crystal; space group; case; method; remark; result; experimental value
B4PAsSb2; I-42m; -; PET-OMat-S+D3(BJ) (machine-learned potential); without LO-TO splitting; maximum zone-center phonon frequency (no LO-TO splitting) 710 cm-1; -
TiTaNbC3; I4mm; -; MACE-MPA-0 (machine-learned potential); -; wavenumber of the lowest-lying optical phonon at the Brillouin zone centre (negative if imaginary) 144.5 cm-1; -
Na2HgSe2; I4/mmm; -; DFT-r2SCAN; doubtful; hole conductivity effective mass (directional harmonic mean) 0.967 m₀; -
CdInAlO4; R3m; -; PET-OMat-S (machine-learned potential); -; "G_Hill 43.33 GPa; VRH Young's modulus 118.2 GPa; C11 196.3 GPa; C12 104.3 GPa; C13 114.0 GPa; C33 264.7 GPa"; -
rhombohedral Al4C3; R-3m; at 8 GPa; PET-OMat-S (machine-learned potential); -; "directionally averaged lattice thermal conductivity κ_L at 300 K 30.19 W/mK; lattice thermal conductivity perpendicular to the c axis at 300 K 33.41 W/mK; lattice thermal conductivity parallel to c (300 K) 23.75 W/mK; direction-averaged lattice contribution to the thermal conductivity at 300 K with every element isotopically pure 30.25 W/mK"; -
titanium orthosilicate; I-4m2; -; rigid-ion Morse (force field); -; wavenumber of the lowest-lying optical phonon at the Brillouin zone centre (negative if imaginary) 81.09 cm-1; -
WMoSi; F-43m; -; DFT-PBEsol; -; E_form 0.54 eV atom⁻¹; -
NiAs-type palladium monotelluride; -; (0001) biaxial strain, ε = +1.5%; DFT-PBEsol; -; ρ(300 K) 21.7 uOhm cm; unstrained PdTe (NiAs-type hexagonal, P63/mmc): resistivity = 61.7 μΩ cm (single crystal, 300 K, four-probe resistivity)
antifluorite Li2Te; Fm-3m; -; GLLB-SC; -; calculated min. direct gap 5.221 eV; -
TaSiC2; P-4m2; -; DFT (LDA); -; "DOS within ~0.2 eV of E_F 0.511 states/eV per atom; Fermi-surface average of v_F 4.131 10⁵ m/s; direction-averaged Drude plasma frequency 4.675 eV; unscreened plasma energy in the basal plane 5.062 eV; Drude plasma energy ħω_p along the c axis 3.783 eV; mean ρ_0 × λ over crystal directions 10.80 10⁻¹⁶ Ω m²"; -
alpha-magnesium hydride; -; pressurized to 5 GPa; DFT-PBEsol; -; calculated E_gap 3.49 eV; -
MgZnSe2; P-4m2; -; PBE+D3(BJ); -; mixing energy relative to ZnSe and MgSe in the F-43m structure 11.98 meV/atom; -
Ta3Nb; Fm-3m; -; DFT-PBE; -; "longitudinal wave velocity of the polycrystalline aggregate 4.316 km s⁻¹; transverse acoustic velocity v_T in polycrystalline form 2.034 km s⁻¹; Debye temperature from elastic wave velocities 258.9 K"; Nb0.25Ta0.75 (alloy, Im-3m): Debye temperature = 260 K
B1 potassium fluoride; -; -; DFT-PBEsol; -; "G_Hill 18.45 GPa; VRH Young's modulus 46.96 GPa; C11 73.18 GPa; C12 15.06 GPa; C44 13.50 GPa; highest zone-center phonon frequency of the computed cell 204.4 cm-1"; shear modulus = 16.7 GPa (isotropic average of measured elastic constants), Young's modulus = 42.58 GPa (NaCl structure, polycrystal, 298 K, Voigt-Reuss-Hill average of single-crystal constants, from single-crystal elastic constants), C11 = 64.8 GPa (single crystal, 300 K), C12 = 14.6 GPa (NaCl structure, single crystal, 298 K, adiabatic, ultrasonic), C44 = 12.5 GPa (single crystal, 300 K)
cubic tantalum carbide; -; -; WC; -; "DOS within ~0.2 eV of E_F 0.314 states/eV per atom; Fermi-surface average of v_F 9.577 10⁵ m/s"; -
zinc-blende aluminum arsenide; F-43m; (110) biaxial strain, ε = -2.4%; GW (G0W0 from PBE); -; calculated min. direct gap 2.775 eV; unstrained AlAs (F-43m): smallest direct gap = 3.0 eV (298 K)
Ruddlesden-Popper barium orthostannate; -; ε_[001] = +0.8%, uniaxial; HSE06@PBE; -; calculated min. direct gap 4.710 eV; -
CuAu-type InGaP2; -; (001) biaxial strain, ε = +2%; MACE-MPA-0 (machine-learned potential); -; cell volume per atom 24.2 A^3/atom; -
L10 PdAu; -; -; DFT-PBE; doubtful; DOS within ~0.2 eV of E_F 0.635 states/eV per atom; -
TiRuCN; P3m1; in the TiHfCN lattice; DFT-PBE; -; "DOS within ~0.2 eV of E_F 0.582 states/eV per atom; Fermi-surface average of v_F 3.169 10⁵ m/s"; -
B3 zinc oxide; -; (001) biaxial strain, ε = +1.2%; Tersoff (force field); -; wavenumber of the lowest-lying optical phonon at the Brillouin zone centre (negative if imaginary) 576.7 cm-1; -
SiC7; P-43m; -; PET-OMAD-S (machine-learned potential); -; "G_Hill 309.9 GPa; VRH Young's modulus 711.0 GPa; highest zone-center phonon frequency of the computed cell 1223 cm-1; mixing energy relative to Si and C in the Fd-3m structure 408.9 meV/atom; Poisson's ratio ν_H in the Hill approximation 0.147; empirical-model Hv 46.79 GPa"; -
LiGa2; Fm-3m; -; DFT-PBEsol; -; Debye temperature from elastic wave velocities 175.4 K; -
CaNiCl3; Pm-3m; -; DFT-PBEsol; -; "DOS within ~0.2 eV of E_F 0.284 states/eV per atom; G_Hill 15.08 GPa; VRH Young's modulus 41.78 GPa; C11 105.9 GPa; C12 37.88 GPa; C44 8.13 GPa"; -
rock-salt sodium bromide; Fm-3m; -; DFT-PBE; -; cell volume per atom 27.5 A^3/atom; volume = 26.64 Å³/atom (diffraction)
Zn4Se3S; P-43m; -; DFT-HSE06; -; calculated E_gap 2.66 eV; -
MoSi2-type TaNi2; -; -; PET-OMAD-S (machine-learned potential); -; cell volume per atom 12.8 A^3/atom; volume = 13.23 Å³/atom (diffraction)
sinoite (disilicon dinitride oxide); -; pressurized to 12 GPa; HSE06@PBE; -; calculated min. direct gap 7.508 eV; -
zirconium; Fm-3m; -; DFT-PBE; -; cell volume per atom 23.2 A^3/atom; Zr (Im-3m): volume = 23.72 Å³/atom (diffraction)
HfPtSi; F-43m; (111)-plane biaxial strain: +1.5%, cell clamped out of plane; DFT-PBEsol; -; "mean nearest-neighbour distance 2.624 Å; minimum first-shell coordination distance d_min of Si 2.618 Å; longest Si bond length in the first coordination shell 2.655 Å"; -
ZrHf3N4; Pm-3m; -; DFT-PBEsol; -; ρ(300 K) 11.0 uOhm cm; -
Rb3NaBr4; Pm-3m; -; DFT-PBEsol; -; cell volume per atom 37.4 A^3/atom; -